Ga2CuLiSe3S (space group Cm)
functional: PET-OMat-S (machine-learned potential)
speed of sound (shear waves, polycrystal): 2.390 km s⁻¹
Debye characteristic temperature from elastic data: 282.7 K

cesium iridium sulfide CsIrS2 (space group R3m)
functional: WC
electron effective mass m*: 0.48 m_0

NbGe2 (space group P6222)
functional: DFT (PBEsol)
lowest optical-branch frequency at the BZ center (negative for an imaginary mode): 97.54 1/cm

tantalum tungsten molybdenum phosphide TaW2MoP4 (space group P-6m2)
functional: DFT (PBEsol)
B_0: 241 GPa

Ba4ZnCd intermetallic (space group Cmmm), -1.5% isotropic strain within the (001) plane
functional: r2SCAN meta-GGA
V/N: 44.8 Å³ per atom

Zr4AuGa intermetallic (space group I422)
functional: WC
electronic DOS in a window of about ±0.4 eV centered on the Fermi energy: 1.199 states/eV per atom

rhombohedral Sb2Te3 (space group R-3m), +2.4% shear strain between [1-100] and [11-20]
functional: HISS+SOC
remark: doubtful: the gap is so narrow that the bands may be crossed or inverted
calculated band gap: 0.02 eV
lab value: unstrained Sb2Te3 (tetradymite, R-3m): band gap 0.3 eV (298 K)

SbTe2Se3 (space group Pm)
functional: r2SCAN meta-GGA
V/N: 28.7 Å³ per atom

Ba4SnSiTe8 (space group Pm)
functional: r2SCAN meta-GGA
remark: without LO-TO splitting
highest-frequency Γ mode without LO–TO splitting: 354 1/cm

YNaSeTe (space group I2_12_12_1)
functional: HSEsol
calculated band gap: 3.01 eV

PbTlTeBr (space group R3m)
functional: r2SCAN meta-GGA
remark: doubtful
electron effective mass m*: 0.23 m_0

cubic indium nitride, +2% strain along [110], no Poisson relaxation
functional: r2SCAN meta-GGA
mean nearest-neighbor separation: 2.177 Å
minimum first-shell distance around N: 2.177 Å
d_max from N to its first coordination shell: 2.186 Å

gallium aluminum nitride GaAl4N5 (space group I4/m), uniaxial strain ε = +1.5% along [001]
functional: rSCAN
calculated minimum vertical band gap: 4.424 eV

WPtAg (space group P4/nmm), +2.4% biaxial strain in the (001) plane
functional: r2SCAN meta-GGA
V/N: 16.4 Å³ per atom

barium strontium oxide BaSrO2 (space group Pmma)
functional: PET-OMAD-S (machine-learned potential)
V/N: 18.5 Å³ per atom

Mg3RbCsSiAs4 (space group P2)
functional: PET-OMAD-S (machine-learned potential)
V/N: 26.9 Å³ per atom

strontium thioaluminate (space group I422)
functional: DFT (PBEsol)
lowest optical-branch frequency at the BZ center (negative for an imaginary mode): 61.65 1/cm
mean electronic dielectric constant ε_∞: 4.856
orientationally averaged refractive index in the long-wavelength limit: 2.204
refractive index difference n_e − n_o: 0.123

post-perovskite magnesium metagermanate (space group Cmcm)
functional: DFT (PBEsol)
V/N: 9.2 Å³ per atom
lab value: MgGeO3 (C2/c): volume 10.88 Å³/atom (293 K, diffraction)

cadmium silver chloride CdAgCl3 (space group P-31m)
functional: GW (G₀W₀@r²SCAN)
calculated minimum vertical band gap: 4.249 eV

Sc2CuSn (space group P4/mmm)
functional: DFT (PBEsol)
V/N: 19.2 Å³ per atom

magnesium aluminum boride MgAl2B6 (space group P6/mmm)
functional: r2SCAN meta-GGA
electronic DOS in a window of about ±0.2 eV centered on the Fermi energy: 0.084 states/eV per atom

thallium nickel bromide Tl2NiBr5 (space group I4mm)
functional: SevenNet-l3i5 (machine-learned potential)
remark: doubtful: it relaxed to a cell whose proportions differ from the given one's by over 8%
V/N: 33.7 Å³ per atom

SnGe2Pb2 (space group Imm2)
functional: r²SCAN+SOC
electronic DOS in a window of about ±0.2 eV centered on the Fermi energy: 0.149 states/eV per atom

α-quartz GeO2 (space group P3121), +4.5% shear strain between [1-100] and [11-20]
functional: DFT (PBEsol)
calculated band gap: 3.31 eV
lab value: unstrained GeO2 (hexagonal, quartz type, P3121): band gap 6.6 eV